DFT results

- La2Zn2SiGe (C2/m): DFT (PBEsol) bulk modulus 82 GPa
- MoWO3 (R3c, rhombohedral): DFT (PBEsol) calculated band gap 0.00 eV
- 5H-CaAlSi (P-6m2), Ge substituting for Si (site 3 of 3), 1 in 20: HSE06 hybrid DFT density of states within about 0.4 eV of the Fermi level 0.259 states/eV per atom
- ScHfCo2 (P4/mmm, tetragonal), (110) surface, t_film = 4.4 Å: HSE06 hybrid DFT (remark: doubtful: it includes the strain energy of another functional's geometry) surface energy 2.17 J/m2
- ZnBi2O6 (P-31m, trigonal), (11-20) surface, t_film = 10.9 Å: MACE-MPA-0 (machine-learned potential) surface energy 0.56 J/m2
- InGa2Sb3 (Cmc2_1, orthorhombic), (010) surface, t_film = 11.4 Å: DFT-LDA surface energy 0.49 J/m2
- NaBaGaF6 (P312, trigonal), neutral F self-interstitial, 27-atom supercell: HSE06 hybrid DFT largest shift of a host atom 0.443 Å
- Ti2Se3 (R-3c): DFT (PBEsol) density of states within about 0.2 eV of the Fermi level 0.807 states/eV per atom
- NiCu2Zn3 (P4/mmm), (110) surface, 3.7 Å film: r2SCAN meta-GGA mean distance to the nearest neighbour 2.475 Å, distance between the film's outermost nuclei 2.160 Å, shortest distance between two atoms 2.436 Å
- ordered In0.25Ga0.75As0.125Sb0.875 (P1, triclinic): r2SCAN meta-GGA lattice constant a 4.369 Å, lattice constant b 4.370 Å, lattice constant c 28.77 Å
- wolframite-type scandium tantalate: DSH calculated widest gap near the Fermi level 7.004 eV, calculated gap between filled and empty levels 7.004 eV
- cubic perovskite barium stannate, S substituting for O, 8.33% S doping: DD-r²SCANH calculated widest gap near the Fermi level 2.682 eV, calculated gap between filled and empty levels 2.682 eV; vs experimental value: undoped BaSnO3 (cubic perovskite, Pm-3m): band gap = 2.95 eV (single crystal, optical transmission)
- CaAu4Al8Si (P4mm, tetragonal), neutral Au vacancy (site 3 of 4), 28 atoms per supercell, pure elements as reference: r²SCAN-L (remark: doubtful: it includes the strain energy of another functional's geometry) formation energy 2.62 eV
- Zr2RuGa8 (P4/mmm, tetragonal): HSE06 hybrid DFT density of states within about 0.4 eV of the Fermi level 0.323 states/eV per atom
- copper niobate (CuNb2O6), (100)-oriented film, with a thickness of about 11 Å, orientation given in the ordered crystal's own axes: N12 (remark: not the ground state) ionization energy 5.81 eV
- Ru3Rh (Imm2): r2SCAN meta-GGA lattice constant a 2.703 Å, lattice constant b 8.550 Å, lattice constant c 4.686 Å, density 12.46 g/cm³, mean distance to the nearest neighbour 2.635 Å, shortest distance between two atoms 2.633 Å
- BeHgS2 (R3m), (11-20) surface, 5.6 Å film: HSE06 hybrid DFT electron affinity 3.80 eV
- MnAlF5 (Cmcm, orthorhombic), Cu substituting for Mn, 1 out of 6: DFT (PBEsol) substitution energy 2.30 eV
- LaIrAl2 (Cmcm, orthorhombic): DFT (PBEsol) volume 20.1 Å³/atom
- SrAuAg (P-6m2, hexagonal), (11-20) surface, t_film = 4.7 Å: MACE-MPA-0 (machine-learned potential) surface energy 0.60 J/m2
- Mg7In2Ga (P3m1, trigonal): SOGGA density of states within about 0.4 eV of the Fermi level 0.344 states/eV per atom
- SrZn2F6 (C2/m, monoclinic), neutral Cu interstitial, 36-atom supercell: r2SCAN meta-GGA largest shift of a host atom 0.651 Å
- LiGaAs2O7 (C2, monoclinic), neutral Ga self-interstitial, 33 atoms per supercell, pure elements as reference: DFT (PBEsol) formation energy 1.41 eV
- GaBiTe2 (R-3m, rhombohedral), (10-10) surface, t_film = 7.6 Å: HISS calculated band gap 0.77 eV
- KEuPdO3 (C2/m, monoclinic), Sr substituting for Eu, 1 out of 6: PBE0-1/3 calculated widest gap near the Fermi level 1.860 eV, calculated gap between filled and empty levels 1.294 eV, net spin moment of the cell 29 μB, largest spin moment on one atom 5.966 μB
- CrNbCN (R3m, rhombohedral), (11-20) surface, t_film = 4.6 Å: HSE12s calculated band gap 0.00 eV
- RhPt2Zn (Cmmm, orthorhombic), neutral Zn-on-Pt antisite, 32 atoms per supercell, pure elements as reference: MACE-MPA-0 (machine-learned potential) formation energy -0.19 eV
- Co2Pt (Pnma, orthorhombic), (100) surface, t_film = 7.7 Å: HSE03 (remark: doubtful: the cells may be in different spin or electronic states, so their differences needn't come from the stated change) net magnetic moment 1.54 μB/atom
- AgF2H (R-3m), neutral H vacancy, 32-atom cell, from the pure elements: DFT-LDA (remark: doubtful: it includes the strain energy of another functional's geometry) formation energy 2.44 eV
- Ni5In3Sn2 (Cmcm, orthorhombic), (110) surface, t_film = 7.9 Å: PET-OMat-S (machine-learned potential) surface energy 1.18 J/m2
- cubic aluminum nitride (F-43m, cubic), Ni substituting for Al, 1 out of 27: PBEsol+SOC net spin moment of the cell 2.998 μB, largest spin moment on one atom 1.609 μB, largest orbital moment on one atom, in size 0.122 μB
- Cu3Au-type Pt3Sn: optB86b-vdW density of states within about 0.4 eV of the Fermi level 0.344 states/eV per atom